At the DFT-PBEsol level, ZrPbGeSiO8 (P2, No. 3) shows a ρ_calc of 6.843 g/cm³, a mean NN distance of 1.886 Å, an a-axis length of 4.533 Å, a lattice parameter b of 5.610 Å, a lattice constant c of 5.031 Å and a ∠(a, c) of the conventional cell of 90.82 degrees.

At the DFT-PBEsol level, a freestanding sheet of In4TeSeS2 (uniaxially strained in-plane by -2%, normal to a shortest lattice vector) shows a m_e* of 0.21 mₑ.

According to LAK, Pt4Co2Ge3 (Amm2, No. 38) has a mean density of states in a window of roughly ±0.2 eV centred on E_F of 0.330 states/eV per atom, a spin polarization near E_F of -36.30 % and a maximum site-projected spin moment of 1.590 μ_B.

At the DFT-PBE level, CrNiSe2 (P-3m1, No. 164) (uniaxially strained by +1.6% along [1-100], zero transverse strain) shows a magnetic moment per atom of 0.56 μB per atom.

According to r2SCAN+rVV10, CuAlCl4 (Cmmm) has a computed direct gap E_g,dir of 1.743 eV. Measurements on CuAlCl4 (P-42c) find an optical gap of 4.39 eV (powder, diffuse reflectance).

According to MACE-MPA-0+D3(BJ) (machine-learned potential), ScGaAl2O6 (R3, No. 146) has a lowest zone-center optical phonon frequency (negative if imaginary) of 193.2 cm-1.

According to BLYP, a sheet of W3S5Se (+2.25% uniaxial strain along a shortest lattice vector) (remark: doubtful) has an electron affinity (EA) of 3.64 eV.

At the DFT-PBE level, Al2PSb (R3m, No. 160) shows a ρ_calc of 3.395 g/cm³, a mean NN distance of 2.468 Å, an a-axis length of 4.142 Å, a lattice constant c of 20.41 Å and an avg. NN distance at the P site (4 neighbors) of 2.463 Å.

At the DFT-PBEsol level, Li2TaNbO6 (R3, No. 146) (-2% equibiaxial strain in (0001)) shows a computed direct gap E_g,dir of 3.564 eV.

According to DFT-PBEsol, SnSi2O6 (C222, No. 21) (+1.5% equibiaxial strain in (001)) has a strain energy per atom of 1.915 meV per atom and a mean in-plane stress (negative in compression) of 1.310 GPa.

At the MACE-MPA-0 (machine-learned potential) level, In5As3Sb2 (I-4m2) shows a heat of formation of -0.18 eV/atom.

According to rev-vdW-DF2, alpha-Sn (Fd-3m) has a mean atomic volume of 37.2 A^3/atom. In the lab, it shows a volume of 34.19 Å³/atom (diffraction).

At the DFT-PBEsol level, TiNbRu2 (P4/mmm, No. 123) shows a bulk elastic modulus of 246 GPa.

According to DFT (r2SCAN), Ta2Nb3P5 (R-3m, No. 166) has a mean atomic volume of 16.2 A^3/atom.

At the DFT-PBE level, Sr2ScTaO6 (Pmm2, No. 25) (remark: doubtful) shows a m_e* of 0.55 mₑ.

According to DFT-PBEsol, In3GaTe4 (I422) (-1.6% uniaxial strain along [001]) has a strain energy per atom of 1.441 meV per atom and a σ_uniaxial (tensile > 0) of -0.958 GPa.

At the AM05 level, Sr3ReH7 (P6_3/mmc, No. 194) shows a m_e* of 0.92 mₑ.

At the PBE+D3(BJ) level, HfZrSe4 (P-3m1) (+2.25% biaxial strain in the (0001) plane, other dimensions held) (remark: doubtful: the gap is so narrow that the bands may be inverted) shows a m_e* of 0.51 mₑ.

At the WC level, CoSn (Pm-3m, No. 221) shows a heat of formation of 0.09 eV/atom. Measurements on CoSn (P6/mmm) find a formation enthalpy of -7 kcal/mol (298 K).

According to AM05, SrCo2As2 (I4/mmm) has a magnetic moment per atom of 0.23 μB per atom.

According to SCAN, CaB2PtO6 (R-3, No. 148) (+1.5% equibiaxial strain in (10-10)) has a m_e* of 2.34 mₑ.

According to PW91, paraelectric LN has a computed direct gap E_g,dir of 2.702 eV. As measured, LiNbO3 (R3c) has a smallest direct gap of 4.0 eV (single crystal, 298 K, direct transition).

According to PW91, CdHgSSe (P3m1, No. 156) has a lowest zone-center optical phonon frequency (negative if imaginary) of 27.93 cm-1.

At the r2SCAN+D4 level, magnesium sulphide (P6_3mc, No. 186) (+3% biaxial strain in (0001), no Poisson relaxation) shows a computed direct gap E_g,dir of 3.738 eV.

According to DFT (LDA), ScInAl2As4 (P3m1, No. 156) (+1.5% equibiaxial strain in (0001)) has a relative change in the (0001) interplanar spacing of -1.167 %.

According to DFT-PBE, LiZn2InSe4 (I-42m, No. 121) (0.5 GPa) has a m_e* of 0.15 mₑ.

According to DFT-PBE, beta-trisilicon tetranitride (P6_3/m, No. 176) (-0.5% uniaxial strain parallel to [0001]) has a mean atomic volume of 10.6 A^3/atom. In experiments on unstrained Si3N4 (P63/m), the volume is 10.40 Å³/atom (295 K, diffraction).

According to PBE+U, Pb2ZrTiO6 (Pmm2) (remark: doubtful) has a reciprocal of the direction-averaged inverse hole effective mass of 0.587 mₑ.

At the DFT-PBE level, a freestanding sheet of ScInTe3 (remark: doubtful) shows an electron affinity (EA) of 3.77 eV.

According to DFT-PBEsol, a freestanding sheet of VHfS2Se2 (+1.5% equibiaxial in-plane strain) has a mean density of states in a window of roughly ±0.2 eV centred on E_F of 0.561 states/eV per atom, a spin polarization near E_F of 88.20 % and a maximum site-projected spin moment of 1.124 μ_B.

According to DFT-PBEsol, MgZnBi4O12 (Pm) (+1.6% biaxial strain in the (001) plane) has a longest Bi–neighbour distance in the first coordination sphere of 2.194 Å and a relative change in the (001) interplanar spacing of -1.116 %.

At the DFT (LDA) level, scheelite-type NaO4I (I41/a) (-1.5% biaxial strain in the (001) plane) shows a m_e* of 0.50 mₑ.